First-principles data

rock salt niobium carbide in #225, at p = 1.5 GPa | PBEsol | unit cell dimension a 4.440 Å | ρ 7.959 g/cm^3 | mean NN distance 2.220 Å | shortest bond length from Nb to its first coordination sphere 2.220 Å | distance from Nb to its farthest first-shell neighbor 2.220 Å | dilatation ΔV/V -0.463 %; vs experiment: NbC (Fm-3m) at ambient pressure: a = 4.469 Å (293 K); NbC (NaCl type, Fm-3m) at ambient pressure: density = 7.85 g/cm³ (X-ray density)
Lu2Si2O7 in C2/m | PBE (remark: doubtful) | unit cell dimension a 6.808 Å | lattice constant b 8.929 Å | average of the 6 shortest interatomic distances from the Lu site 2.245 Å; vs experiment: a = 6.762, b = 8.835, c = 4.711 Å (293 K, X-ray diffraction, on the paper's own axes)
TaNbMo4P6 in #8, -1.5% isotropic strain within the (100) plane | r²SCAN | unit cell dimension a 11.38 Å | lattice constant b 6.352 Å | c-axis lattice parameter 5.576 Å | ρ 7.968 g/cm^3 | mean NN distance 2.448 Å | shortest bond length from Mo to its first coordination sphere 2.427 Å
Cs4FeO3 in #2 | PBE+U | unit cell dimension a 7.215 Å | lattice constant b 7.222 Å | c-axis lattice parameter 10.16 Å
W2MoSi6 in C2/m, +0.75% uniaxial strain along [100] | PBEsol | unit cell dimension a 8.514 Å | lattice constant b 3.194 Å | c-axis lattice parameter 9.608 Å | ρ 8.694 g/cm^3 | mean NN distance 2.601 Å | shortest bond length from Si to its first coordination sphere 2.599 Å
MnFe2 in Fmmm, +0.8% biaxial strain in the (010) plane | PBE | unit cell dimension a 2.819 Å | lattice constant b 3.953 Å | c-axis lattice parameter 12.17 Å | ρ 8.164 g/cm^3 | mean NN distance 2.428 Å | shortest bond length from Fe to its first coordination sphere 2.428 Å
LiFe5F12 in #65 | PBE+U | unit cell dimension a 6.718 Å | lattice constant b 6.800 Å | c-axis lattice parameter 9.607 Å
WSeTe in #164 | r2SCAN+D3(BJ) | unit cell dimension a 3.414 Å | c-axis lattice parameter 13.62 Å | ρ 9.430 g/cm^3 | mean NN distance 2.601 Å
VPtTe4 in P2/m, +1% biaxial strain in the (001) plane | PBE+D3(BJ) | unit cell dimension a 5.681 Å | lattice constant b 3.868 Å | c-axis lattice parameter 6.768 Å | ρ 8.447 g/cm^3 | mean NN distance 2.694 Å | shortest bond length from V to its first coordination sphere 2.685 Å
SrEuAl8 in #65 | PBE | unit cell dimension a 6.224 Å | lattice constant b 11.23 Å | c-axis lattice parameter 6.223 Å | ρ 3.477 g/cm^3 | mean NN distance 2.773 Å | shortest bond length from Eu to its first coordination sphere 3.368 Å
4Hb-tantalum diselenide | PBE+D3(BJ) | unit cell dimension a 3.427 Å | c-axis lattice parameter 24.55 Å | ρ 9.014 g/cm^3 | mean NN distance 2.594 Å | shortest bond length from Ta to its first coordination sphere 2.593 Å | distance from Ta to its farthest first-shell neighbor 2.594 Å; vs experiment: a = 3.455, c = 25.149 Å (diffraction); TaSe2 (α): density = 8.6 g/cm³
Mo3Mn3IrPt in Pm, +4.5% biaxial strain in the (001) plane | LDA | unit cell dimension a 5.576 Å | lattice constant b 4.401 Å | c-axis lattice parameter 5.282 Å | ρ 12.62 g/cm^3 | mean NN distance 2.524 Å | shortest bond length from Mo to its first coordination sphere 2.476 Å
tin monoxide in #31, -1% [001] uniaxial strain | PBE+D3(BJ) | unit cell dimension a 3.356 Å | ρ 6.068 g/cm^3 | mean NN distance 2.154 Å | shortest bond length from O to its first coordination sphere 2.154 Å | mean lateral strain ε_lat 0.219 %; vs experiment: unstrained SnO (P4/nmm): density = 6.45 g/cm³ (given as specific gravity)
TaNb6N7 in #187 | PBE | unit cell dimension a 2.959 Å | c-axis lattice parameter 20.20 Å | ρ 9.072 g/cm^3 | mean NN distance 2.234 Å | shortest bond length from Nb to its first coordination sphere 2.234 Å | distance from Nb to its farthest first-shell neighbor 2.243 Å
Li2Ca2SbAs in Pmm2, -1.2% uniaxial strain along [100] | PBE | unit cell dimension a 4.142 Å | lattice constant b 4.447 Å | c-axis lattice parameter 7.707 Å | ρ 3.401 g/cm^3 | mean NN distance 2.745 Å | shortest bond length from Ca to its first coordination sphere 3.165 Å
GaAlO3 in #161, -0.5% isotropic strain within the (0001) plane | LDA | unit cell dimension a 4.826 Å | c-axis lattice parameter 13.13 Å | ρ 5.441 g/cm^3 | mean NN distance 1.865 Å | shortest bond length from O to its first coordination sphere 1.858 Å | distance from O to its farthest first-shell neighbor 2.067 Å
Sr2ZrVO6 in #123 | PBEsol | unit cell dimension a 4.013 Å | c-axis lattice parameter 7.917 Å | ρ 5.385 g/cm^3 | mean NN distance 2.107 Å
rutile germanium dioxide, at p = 5 GPa | PBEsol | unit cell dimension a 4.387 Å | c-axis lattice parameter 2.877 Å | ρ 6.275 g/cm^3 | mean NN distance 1.878 Å; vs experiment: GeO2 (P42/mnm) at ambient pressure: a = 4.396 Å (298 K, X-ray powder diffraction); GeO2 (tetragonal, P42/mnm) at ambient pressure: density = 6.24 g/cm³
monoclinic aluminum niobate | PBE | unit cell dimension a 12.25 Å | lattice constant b 3.793 Å | c-axis lattice parameter 6.537 Å | ρ 4.222 g/cm^3 | mean NN distance 1.874 Å | cell angle beta (conventional cell) 107.8 deg; vs experiment: a = 12.156, b = 3.735, c = 6.489 Å (X-ray powder diffraction, on the paper's own axes)
CdHgSSe in #156, +1.6% [0001] uniaxial strain | PBEsol | unit cell dimension a 4.216 Å | c-axis lattice parameter 7.022 Å | ρ 6.513 g/cm^3 | mean NN distance 2.570 Å | shortest bond length from Cd to its first coordination sphere 2.542 Å | distance from Cd to its farthest first-shell neighbor 2.623 Å
tsumoite (bismuth monotelluride), -1.6% isotropic strain within the (0001) plane | PBE+D3(BJ) | unit cell dimension a 4.356 Å | c-axis lattice parameter 24.25 Å | ρ 8.415 g/cm^3 | mean NN distance 3.089 Å | shortest bond length from Te to its first coordination sphere 3.061 Å | distance from Te to its farthest first-shell neighbor 3.238 Å; vs experiment: unstrained BiTe (P-3m1): a = 6.47 Å (298 K); unstrained BiTe (tsumoite, hexagonal, P-3m1): density = 8.16 g/cm³
Ni4SiGe3 in P21/m, +0.8% biaxial strain in the (010) plane | LDA | unit cell dimension a 5.288 Å | lattice constant b 3.334 Å | c-axis lattice parameter 11.39 Å | ρ 7.953 g/cm^3 | mean NN distance 2.293 Å | shortest bond length from Ni to its first coordination sphere 2.259 Å
NaTa3O8 in #59 | PBEsol | unit cell dimension a 3.798 Å | lattice constant b 8.765 Å | c-axis lattice parameter 10.30 Å | ρ 6.723 g/cm^3 | mean NN distance 1.904 Å | shortest bond length from Ta to its first coordination sphere 1.772 Å
GaB3N3As in Cm, at 2 GPa | rev-vdW-DF2 | unit cell dimension a 13.61 Å | lattice constant b 2.843 Å | c-axis lattice parameter 5.088 Å | ρ 3.925 g/cm^3 | mean NN distance 1.568 Å | shortest bond length from N to its first coordination sphere 1.423 Å
BiSb3Te6 in #8, -1.2% isotropic strain within the (100) plane | PBE+D3(BJ) | unit cell dimension a 20.38 Å | lattice constant b 4.248 Å | c-axis lattice parameter 7.367 Å | ρ 7.025 g/cm^3 | mean NN distance 3.024 Å | shortest bond length from Bi to its first coordination sphere 3.058 Å
Ru2Co2NiSi10 in #160 | PBE | unit cell dimension a 3.807 Å | c-axis lattice parameter 49.54 Å | ρ 5.285 g/cm^3 | mean NN distance 2.350 Å | shortest bond length from Ni to its first coordination sphere 2.339 Å | distance from Ni to its farthest first-shell neighbor 2.371 Å
Co3NiSi8 in #65 | PBEsol | unit cell dimension a 7.519 Å | lattice constant b 10.65 Å | c-axis lattice parameter 3.764 Å | ρ 5.069 g/cm^3 | mean NN distance 2.294 Å
Al3As2Sb in Imm2 | PBEsol | unit cell dimension a 4.134 Å | lattice constant b 12.39 Å | c-axis lattice parameter 5.835 Å | ρ 3.918 g/cm^3 | mean NN distance 2.492 Å | shortest bond length from Sb to its first coordination sphere 2.627 Å
InPtZn in #74, +1.2% [001] uniaxial strain | PBEsol | unit cell dimension a 5.127 Å | lattice constant b 5.447 Å | c-axis lattice parameter 7.234 Å | ρ 12.34 g/cm^3 | mean NN distance 2.724 Å | shortest bond length from Pt to its first coordination sphere 2.602 Å
LaY3Al8 in #115 | PBE | unit cell dimension a 5.615 Å | c-axis lattice parameter 7.956 Å | ρ 4.114 g/cm^3 | mean NN distance 2.942 Å
GaAl5P3As3 in #156 | r²SCAN | unit cell dimension a 3.931 Å | c-axis lattice parameter 19.40 Å | ρ 3.341 g/cm^3 | mean NN distance 2.401 Å
sodium lanthanum titanate in #38, -1.2% isotropic strain within the (010) plane | PBEsol | unit cell dimension a 7.699 Å | lattice constant b 5.496 Å | c-axis lattice parameter 5.381 Å | ρ 5.158 g/cm^3 | mean NN distance 2.061 Å | shortest bond length from Na to its first coordination sphere 2.686 Å